Calculated properties

When Na₂LiSbS₄ [P-42m, no. 111] is calculated with HSE, the E_form is -0.85 eV per atom.
When glaserite-type Cs₃NaMo₂O₈ is calculated with r²SCAN, the conduction-band effective mass is 4.13 m_0.
When NbVO₅ [P4/nmm, no. 129] (at a pressure of 9 GPa) is calculated with GGA-PBEsol, the average volume per atom is 12.3 Å3/atom.
We ran HSE on HfNb4 [C2/m] and found that its average volume per atom is 18.7 Å3/atom.
We ran r²SCAN on zincblende CdS [F-43m, no. 216] and found that its average volume per atom is 25.5 Å3/atom. In the lab, it shows a volume of 24.81 Å³/atom (diffraction).
We ran r2SCAN+rVV10 on AuPt2Sn [P4/mmm] and found that its E_form is -0.22 eV per atom.
We ran GGA-PBEsol on TiRu₃RhAl₃ [Amm2, no. 38] and found that its Debye temperature from elastic constants is 524.1 K.
We ran HSE on TiMoCAs [P6₃mc, no. 186] and found that its electronic density of states near the Fermi level (within about 0.2 eV) is 0.380 states/eV per atom.
We ran r²SCAN on LiIrTe₂ [P-3m1, no. 164] and found that its conduction-band effective mass is 0.52 m_0.
We ran LDA on SnSb₄Te₇ [P-3m1, no. 164] and found that its bulk elastic modulus is 44 GPa.
We ran GGA-PBEsol on LuSc₂S₃ [P-3m1, no. 164] and found that its C33 is 151.0 GPa, its C44 is 93.51 GPa, its directionally averaged bare plasma frequency is 6.463 eV, its ω_p (basal plane) is 6.487 eV, its free-carrier plasma energy in the c direction is 6.414 eV and its bulk resistivity × MFP, directional mean is 9.498 10⁻¹⁶ Ω m².
When YPd6Al [P4/mmm] is calculated with HSE12s, the electronic density of states near the Fermi level (within about 0.2 eV) is 0.373 states/eV per atom.
We ran r²SCAN on MgTi₂Pd₃ [P4/mmm, no. 123] (remark: without LO-TO splitting) and found that its ω_max(Γ) is 268 cm-1.
We ran r²SCAN on ordered Sn₀.₅Ge₀.₅Se₂ [Cmmm, no. 65] and found that its E_form is -0.06 eV per atom.
When VNi2Si2 [I4/mmm] is calculated with r2SCAN+SOC, the electronic density of states near the Fermi level (within about 0.2 eV) is 0.322 states/eV per atom, the maximum local spin moment is 1.062 Bohr magnetons and the maximum on-site orbital magnetic moment (absolute value) is 0.007 Bohr magnetons.
We ran HSE on RaSrSe₂ [R-3m, no. 166] and found that its average volume per atom is 35.1 Å3/atom.